1. YMgLa2 in Fm-3m, cubic: MS-PBEl E_form 0.0 eV/atom
2. ordered Mg0.5Cd0.5Se in I4_1/amd, tetragonal: DFT-r2SCAN E_form -1.0 eV/atom
3. Hg3ZnSeTe3 in Cm, monoclinic: MACE-MPA-0 (machine-learned potential) E_form -0.3 eV/atom
4. ZnHOF in R3m, rhombohedral, initialized in the R3m phase: r2SCAN+D3(BJ)-ATM E_form -1.8 eV/atom
5. TiPdNi2Ge2 in P4mm: DFT (LDA) (remark: doubtful: it includes the strain energy of another functional's geometry) E_form -0.5 eV/atom
6. hexagonal YInO3 in P6_3cm, hexagonal: r2SCAN+D3(BJ)-ATM (remark: doubtful: it includes the strain energy of another functional's geometry) E_form -2.9 eV/atom
7. TiRhCu2 in P4/nmm, tetragonal: DFT-r2SCAN E_form -0.3 eV/atom
8. tetragonal Cu3AsS4: SCAN+rVV10 (remark: doubtful: it includes the strain energy of another functional's geometry) E_form -0.3 eV/atom [experimental value: Cu3AsS4 (Pmn21): formation enthalpy = -172.2 kJ/mol (powder, 298 K, EMF)]
9. Ba3GeO in Imma, orthorhombic: DFT-HSE06 E_form -1.4 eV/atom
10. Ag2CuSnS4 in Fmm2: BEEF-vdW E_form -0.3 eV/atom
11. SrAcGaO4 in I4mm, tetragonal: MACE-MPA-0 (machine-learned potential) E_form -2.8 eV/atom
12. KCaCoH6 in F-43m, cubic: DFT (LDA) E_form -0.5 eV/atom